r2SCANh run on Ag2WO4 (Pnn2) (remark: without LO-TO splitting) finished: highest zone-center phonon = 915 cm-1 [expt.: Ag2WO4 (Fd-3m): highest zone-centre phonon 912 cm⁻¹ (powder, micro-Raman)]
RPBE run on Ag2MoO4 (Fd-3m) (remark: without LO-TO splitting) finished: highest zone-center phonon = 829 cm-1 [expt.: highest zone-centre phonon 872 cm⁻¹ (powder, 295 K, micro-Raman)]
MS2 run on monoclinic iron thiophosphate (FePS₃) (C2/m, #12) (remark: without LO-TO splitting) finished: highest zone-center phonon = 625 cm-1 [expt.: highest zone-centre phonon 579 cm⁻¹ (single crystal, 295 K, Raman)]
MS2 run on CaWO4 (I41/a) (remark: without LO-TO splitting) finished: highest zone-center phonon = 924 cm-1 [expt.: highest zone-centre phonon 910 cm⁻¹ (spontaneous Raman)]